[r2SCAN] ZnTa4In5 (P4/mmm, #123): calculated band gap = 0.00 eV
[DD-RSH-CAM] nitrogen (C2/m, #12): calculated band gap = 15.41 eV; vs measured: N2 (Pa-3): optical gap 8.5 eV (film, 6 K, VUV absorption)
[r2SCAN-L] Sn2Cd2SeTe3 (I4/mmm): calculated band gap = 0.00 eV
[LDA] Au5Al (P4/mmm): calculated band gap = 0.00 eV
[r2SCAN] TaPd6Ni2 (C2/m, #12): calculated band gap = 0.00 eV
[GW (G₀W₀@r2SCAN)] C18H12IN3O3 (P-1, #2): calculated band gap = 4.15 eV
[PBEsol+DMFT] Rh2In3 (P-3m1): calculated band gap = 0.00 eV
[PBEsol] AlGa2 (I4/mmm, #139): calculated band gap = 0.00 eV
[HISS] MgTi4N5 (Immm, #71): calculated band gap = 0.00 eV
[LAK] YPdP (P-6m2, #187): calculated band gap = 0.00 eV
[HSE06] Zr3O (P-31c, #163): calculated band gap = 0.00 eV
[PBEsol] Hg2Sn2AsSb3 (Cm, #8): calculated band gap = 0.00 eV
[HSE06] Zr4WC4 (I4/m, #87): calculated band gap = 0.00 eV
[PBEsol] alpha-silver gallium oxide, (0001) biaxial strain, ε = +0.75%: calculated band gap = 0.64 eV; vs measured: unstrained AgGaO2 (R-3m): optical gap 2.4 eV (powder, optical onset)
[HSE06] CoC4N2H4I2 (Cmmm, #65) (remark: doubtful): calculated band gap = 1.47 eV
[GLLB-SC] NaP3O8 (C2/m, #12): calculated band gap = 8.22 eV
[r2SCAN] NbMoF6 (Fm-3m) (remark: doubtful: so small a gap may close between the k-points): calculated band gap = 0.05 eV
[TPSS] TaW2S6 (Cm), +1.6% uniaxial strain along [010]: calculated band gap = 0.00 eV
[DD-r2SCANH] CsRbCa2Sb2 (P4mm), on the lattice of CsRbCa2Bi2: calculated band gap = 2.48 eV
[HSEsol] MoCuCo (P2_1/m, #11): calculated band gap = 0.00 eV
[HSE06] Fe2Pd3 (Cmcm, #63), ++−− spin pattern: calculated band gap = 0.00 eV
[r2SCAN] ZrHfGaC (P3m1, #156), lattice fixed to that of ZrNbGaC: calculated band gap = 0.00 eV
[r2SCAN+rVV10] C5FeS5 (C2/c), at 4 GPa: calculated band gap = 1.61 eV
[HSE06] In2Ga3P4As (Cm, #8), +1% [100] uniaxial strain: calculated band gap = 1.62 eV